Computed values

GFN1-xTB (tight binding) predicts that WSSe [P3̄m1, No. 164] (under uniaxial strain of +2.4% in the [11̄00] direction, other dimensions fixed) (remark: without LO-TO splitting) has a highest Γ-point phonon frequency of 420 cm^-1. In experiments on WSSe (Janus 2H-type monolayer, P3m1), the highest zone-centre phonon is 420 cm⁻¹ (monolayer, 298 K, Raman).
DFT (PBE) gives Al₂AsSb [P4̄m2, No. 115] (remark: without LO-TO splitting) a highest Γ-point phonon frequency of 352 cm^-1.
DFT (PBEsol) predicts that β-quartz silicon(IV) oxide (ε_biax = +1.5% in the (101̄0) plane) (remark: without LO-TO splitting) has a highest Γ-point phonon frequency of 1170 cm^-1. Experimentally, unstrained SiO2 (rutile (stishovite), P42/mnm) has a highest zone-centre phonon of 967 cm⁻¹ (Raman scattering).
DFT (PBEsol) predicts that NbTeF₂ [P4/mmm, No. 123] ((001) biaxial strain, ε_∥ = +3.6%, ε_⊥ = 0) (remark: without LO-TO splitting) has a highest Γ-point phonon frequency of 376 cm^-1.
PET-MAD-S 1.6 (machine-learned potential) predicts that ZnMgO₂ [Pmc2₁, No. 26] (-1.6% axial strain in the [100] direction) (remark: without LO-TO splitting) has a highest Γ-point phonon frequency of 563 cm^-1.
GFN1-xTB (tight binding) gives Al₄SbPAs₂ [Pm, No. 6] (ε_biax = -1% in the (001) plane) (remark: without LO-TO splitting) a highest Γ-point phonon frequency of 423 cm^-1.
DFT-LDA predicts that diamond (carbon) ((001) biaxial strain, ε_∥ = +2%, ε_⊥ = 0) (remark: without LO-TO splitting) has a highest Γ-point phonon frequency of 1292 cm^-1. As measured, unstrained C (diamond, Fd-3m) has a highest zone-centre phonon of 1332 cm⁻¹ (single crystal, Raman).
DFT (PBEsol) gives GaIn₂PAs₂ [P3m1, No. 156] (+2% axial strain in the [0001] direction) (remark: without LO-TO splitting) a highest Γ-point phonon frequency of 307 cm^-1.
PBE+D3(BJ) predicts that zinc-blende InP [F-43m] (+0.8% uniaxial strain along [001]) (remark: without LO-TO splitting) has a highest Γ-point phonon frequency of 296 cm^-1. As measured, unstrained InP (zinc blende (B3), F-43m) has a highest zone-centre phonon of 306.9 cm⁻¹ (confocal micro-Raman).
PET-OMAD-S (machine-learned potential) gives Al₅AuW₂ [P4/mmm, No. 123] (remark: without LO-TO splitting) a highest Γ-point phonon frequency of 347 cm^-1.
DFT-LDA gives wurtzite indium monoarsenide ((112̄0) biaxial strain, ε_∥ = +2.4%, ε_⊥ = 0) (remark: without LO-TO splitting) a highest Γ-point phonon frequency of 204 cm^-1. As measured, InAs (P63mc) has a highest zone-centre phonon of 217.2 cm⁻¹ (nanostructure, 78 K, Raman scattering).
PET-MAD-S 1.6 (machine-learned potential) gives In₃PSb₂ [I4̄m2, No. 119] (ε_biax = +0.5% in the (001) plane) (remark: without LO-TO splitting) a highest Γ-point phonon frequency of 272 cm^-1.